| Crystal | Symmetry | Case | experiment | Functional | Result |
|---|---|---|---|---|---|
| La2Zr2O7 | Cmc21 | - | - | G0W0 with spin-orbit coupling | calculated band gap 6.1 eV |
| Ni4 Sn1 Zr1 | F-43m | - | - | DFT (r2SCAN) | ΔEf -0.4 eV per atom |
| Ru2O5 | C2/c | u: 3.3, j: 0.33, bands: r2scan, kelvin: 600 | - | r2SCAN+DMFT on the frontier bands at 600 K with U = 3.3 eV and J = 0.33 eV, paramagnetic | single-axis long-lived local moment of the paramagnetic phase with the frontier bands treated in DMFT 2.8 μB |
| (10-10)-oriented Fe6 Ge6 Li1 surface | P6/mmm | - | - | DFT (r2SCAN) | specific surface energy 1.4 J m⁻² |
| Co4 Ga3 Ge1 | Im-3m | - | - | DFT (r2SCAN) | ΔEf -0.1 eV per atom |
| (130)-oriented Ag1 In1 Te3 Zn1 surface | C2221 | - | - | r2SCAN+rVV10 | specific surface energy 0.4 J m⁻² |
| N2 O1 Ti6 | P-31m | - | - | DFT (r2SCAN) | ΔEf -1.6 eV per atom |
| Al2 Ba1 Ge1 S6 | P1 | - | - | G0W0 with the Bethe-Salpeter equation (from r2SCAN) | G0W0-BSE energy of the first direct exciton 4.11 eV; calculated electron–hole binding energy counted in the optical gap E_opt 0.61 eV |
| cubic Laves phase ZrFe2 | - | - | density 7.7 g/cm³ | DFT (r2SCAN) | mass density 7.53 g cm⁻³; formation energy with respect to competing phases -80 meV per atom; cohesive energy 5.21 eV per atom; Fermi-level density of states 0.60 per eV per atom |
| fct CoPt | - | - | net moment 1.2 μB/atom | DFT (r2SCAN) | magnetic moment per atom 1.2 μB per atom |
| (11-1)-oriented Hf3 O8 Sn1 surface | P2 | - | - | DFT (r2SCAN) | specific surface energy 1.5 J m⁻² |
| O8 Si2 V3 | Cmce | - | - | hybrid DFT (HSE06) | largest atomic magnetic moment 2.04 μB; saturation magnetization 0.00 T; energy gain of the FM state over the most stable alternative spin configuration -107 meV per magnetic atom |
| Hf1 O6 Ru1 Sr2 | P21/c | - | - | DFT (r2SCAN) | volume 13 Å³ per atom |
| O6 Sb1 Sc1 Zn2 | R3 | - | - | DFT (r2SCAN) | ΔEf -2.2 eV per atom |
| SmCu4Hg | F-43m | - | - | DFT (r2SCAN) | G 47 GPa; Young's modulus E 124 GPa |
| double perovskite Sr2InTaO6 | - | - | volume 13.35 Å³/atom (diffraction) | r2SCAN+rVV10 | volume 13 Å³ per atom |
| Mg1 O1 | Fm-3m | - | - | DFT (r2SCAN) | magnetic moment per atom 0.0 μB per atom |
| orthorhombic perovskite ScVO3 | - | - | - | r2SCAN+U | bulk modulus 202 GPa |
| O13 Sr2 Ti6 | C2/m | - | - | DFT (r2SCAN) | largest atomic magnetic moment 0.26 μB; saturation magnetization 0.00 T; energy gain of the FM state over the most stable alternative spin configuration -21 meV per magnetic atom |
| Al2 Ge1 Se1 | I-42d | - | - | the RPA on formation and cohesion (on r2SCAN's orbitals) | RPA energy of formation ΔEf -0.52 eV per atom; atomisation energy per atom within the random phase approximation (RPA) 3.69 eV per atom |
| RbBaP3O9·3H2O | P-1 | - | - | r2SCAN0 | calculated band gap 8.3 eV |
| Cd1 In4 S1 Sb4 | Cm | - | - | r2SCAN+rVV10 | ΔEf -0.3 eV per atom |
| N8 Si6 Sr1 | Imm2 | - | - | r2SCAN+rVV10 | G 110 GPa; Young's modulus E 269 GPa |
| PrNiO3 | R-3c | (10-14) surface | - | DFT (r2SCAN) | specific surface energy 1.4 J m⁻² |
| Ba1 Mg1 Si1 | P4/nmm | - | - | DFT (r2SCAN) | magnetic moment per atom 0.0 μB per atom |
| Pb3SnTe4 | Pm-3m | (100) surface | - | r2SCAN+rVV10 | specific surface energy 0.3 J m⁻² |
| double perovskite NaLa2OsO6 | - | - | - | hybrid DFT (HSE06) | calculated smallest direct band-gap energy Eg,dir 2.70 eV |
| Sb1 Sn1 Ti4 | P-6m2 | - | - | DFT (r2SCAN) | ΔEf -0.4 eV per atom |
| B1 F1 Mg2 O3 | Pnma | - | - | r2SCAN+rVV10 | G 64 GPa; Young's modulus E 167 GPa |
| Ge6 N8 Sr1 | Imm2 | - | - | DFT (r2SCAN) | magnetic moment per atom 0.0 μB per atom |
| (100)-oriented orthorhombic Sr2Si surface | - | - | - | DFT (r2SCAN) | specific surface energy 0.6 J m⁻² |
| Ag2 Hg1 S2 Se2 Sn1 | C2 | - | - | r2SCAN+rVV10 | volume 26 Å³ per atom |